AM05 predicts that BeCd3Se2Te2 (space group Pmm2, No. 25) (on the lattice of BeHg3Se2Te2) has a median energy of optical transitions of 4.482 eV.
PET-OMAD-S (machine-learned potential) gives LaNiAl (space group P-62m, No. 189) (+1.6% biaxial strain in the (0001) plane) a strain energy per atom of 3.060 meV/atom and an average in-plane stress (tensile positive) of 1.763 GPa.
MACE-MPA-0 (machine-learned potential) predicts that YGaSnSi (space group P4/mmm) (+3% biaxial strain in the (110) plane, other dimensions held) has a strain energy per atom of 14.79 meV/atom and an average in-plane stress (tensile positive) of 3.449 GPa.
LDA predicts that AuSb3O6 (space group P2/m, No. 10) (remark: doubtful: it includes the strain energy of another functional's geometry) has an E_form of -1.12 eV per atom.
evGW0@r2SCAN predicts that CsK2Cu3C6 (space group C2/m, No. 12) has a computed lowest direct band-gap energy E_dir of 3.676 eV.
MACE-MPA-0 (machine-learned potential) predicts that NbAs2 (space group Pa-3) (remark: doubtful: the cell is unstable against strain in DFT) has a shear modulus (VRH average) of 4.02 GPa, a VRH-averaged elastic modulus E of 11.88 GPa, a Poisson's ratio νH in the Hill approximation of 0.478, an isotropic aggregate VP of 3.928 km/s, a transverse wave speed cT in a polycrystalline solid of 0.807 km/s and an elastic-constant Debye temperature TD of 98.36 K.
AM05 predicts that Ru2Ni (space group Cmcm, No. 63) has a computed band gap Eg of 0.00 eV.
r2SCAN gives Cd3Hg2SSe4 (space group R3m) (+1% uniaxial strain along [0001]) a strain energy per atom of 0.474 meV/atom and an axial stress under uniaxial loading (tensile positive) of 0.599 GPa.
r2SCAN gives ordered Ga0.5Al0.375In0.125As0.75P0.25 (space group Cm, No. 8) a V/N of 22.8 Å³/atom.
RPA@r2SCAN gives infinite-layer LaNiO2 (remark: doubtful: it includes the strain energy of another functional's geometry) an E_form of -2.31 eV per atom.
MS-PBEl predicts that Ti8Co3Ag (space group P4/mmm, No. 123) (remark: doubtful: it includes the strain energy of another functional's geometry) has an E_form of -0.28 eV per atom.
DD-r2SCANH predicts that Al2Te3 (space group I41md, No. 109) has a computed band gap Eg of 2.84 eV. As measured, Al2Te3 (phase not stated) has a band gap of 2.5 eV.
r2SCAN+D3(BJ) gives Cu2Te3 (space group R-3m, No. 166) a unit cell dimension a of 3.918 Å, a unit-cell parameter c of 24.74 Å, a calculated density of 7.724 g/cm3 and a nearest-neighbor distance averaged over all atoms of 2.651 Å.
HSE06 predicts that MgCdZnSe3 (space group P63mc, No. 186) (at 6 GPa) has a computed lowest direct band-gap energy E_dir of 2.384 eV and a median energy of optical transitions of 7.059 eV.
PBEsol predicts that CaCuO2 (space group P4/mmm) has a V/N of 11.5 Å³/atom.
LDA gives ZnP2 (space group R3m) (-0.5% biaxial strain in the (11-20) plane) a D(E) averaged from about 0.2 eV below to about 0.2 eV above EF of 0.319 states/eV per atom, a Fermi velocity averaged over the Fermi surface of 9.516 10⁵ m/s, a strain energy per atom of 0.431 meV/atom and an average in-plane stress (tensile positive) of -0.950 GPa.
SevenNet-l3i5 (machine-learned potential) predicts that InAl6P7 (space group R3m, No. 160) (-1% uniaxial strain along [11-20]) has a strain energy per atom of 0.714 meV/atom and an axial stress under uniaxial loading (tensile positive) of -1.063 GPa.
SevenNet-0 (machine-learned potential) predicts that AuAgCl5 (space group C2/m, No. 12) (remark: doubtful: it relaxed to a cell whose proportions differ from the given one's by over 8%) has a V/N of 31.6 Å³/atom.
PBEsol predicts that double perovskite LiLa2NbO6 (+2.4% biaxial strain in the (001) plane) has a V/N of 13.0 Å³/atom.
HSE06 predicts that Pt2NiSi3 (space group R3m, No. 160) (-3% biaxial strain in the (11-20) plane, other dimensions held) has a D(E) averaged from about 0.2 eV below to about 0.2 eV above EF of 0.277 states/eV per atom, a strain energy per atom of 35.18 meV/atom and an average in-plane stress (tensile positive) of -13.26 GPa.
PET-OMat-S (machine-learned potential) gives Ti2V2C3 (space group R-3m) (remark: doubtful: the cell is unstable against strain in DFT) a stiffness matrix element C44 of 37.13 GPa, a Poisson's ratio νH in the Hill approximation of 0.337, an isotropic aggregate VP of 7.478 km/s, a transverse wave speed cT in a polycrystalline solid of 3.706 km/s and an elastic-constant Debye temperature TD of 561.6 K.
GW (G0W0 from PBE) gives GaAl5P6 (space group P31m, No. 157) a computed lowest direct band-gap energy E_dir of 2.900 eV.
LDA+U predicts that hexagonal U3O8 has a V/N of 14.8 Å³/atom. Experiment gives U3O8 (C222) a volume of 15.08 Å³/atom (diffraction).
PET-OMat-S (machine-learned potential) gives YHfTi2N4 (space group P2/m, No. 10) a bulk elastic modulus of 221 GPa.